Simulation summary

Within PBE, ordered Hf₀.₅Zr₀.₅O₂ [No. 7] is found to have a formation energy of -3.50 eV per atom.

SbB₆N₇ [No. 42] was studied in PBE+D3(BJ), where its volume equals 10.1 Å³ per atom.

Pb₃WS₆ [No. 225] was studied in r2SCAN, where its formation energy equals -0.19 eV per atom.

Within AM05, HfAu [No. 221] (at the lattice parameters of HfCu) is found to have a density of states within about 0.2 eV of the Fermi level of 0.998 states/eV per atom, a mean Fermi velocity of 4.875 10⁵ m/s and an elastic constant C12 of 331.7 GPa.

2H-InAs (+0.75% shear, axes [11̄00] and [112̄0]) was studied in GFN1-xTB (tight binding), where its energy relative to the unstrained cell equals 0.073 meV/atom and its shear stress equals 0.109 GPa.

Within PET-OMat-S (machine-learned potential), TiNbC2 [P4/mmm] is found to have an energy relative to the R-3m order of 5.926 meV/atom.

Within r2SCAN, a nanosheet of ScSbSeTe₂ (remark: doubtful) is found to have an electron affinity of 4.86 eV.

AsI3 [R-3] (at 4 GPa) was studied in r²SCAN+D3(BJ) (remark: doubtful), where its hole mass (harmonic mean over directions) equals 0.629 m_e.

Within PBE, a nanosheet of ReSSe (at the lattice parameters of WSSe) is found to have a density of states within about 0.2 eV of the Fermi level of 1.092 states/eV per atom, a spin polarisation near the Fermi level of 19.04 % and a largest spin moment on one atom of 0.359 μB.

Co₂PtNiSi₄ [No. 6] (+4.5% shear, axes [100] and [010]) was studied in PBE, where its mean distance to the nearest neighbour equals 2.292 Å, its shortest distance from Pt to its first shell of neighbours equals 2.398 Å and its longest distance from Pt to its first shell of neighbours equals 2.862 Å.

hexagonal BN (uniaxial strain ∥ [11̄00]: -1%) was studied in rev-vdW-DF2, where its volume equals 8.9 Å³ per atom. When unstrained BN (P63/mmc) is measured, the volume is 9.04 Å³/atom (diffraction).

CdZn₂S₃ [No. 156] ((0001) in-plane biaxial strain of +2.4%, no out-of-plane cell relaxation) was studied in PBE0, where its computed band gap equals 3.02 eV.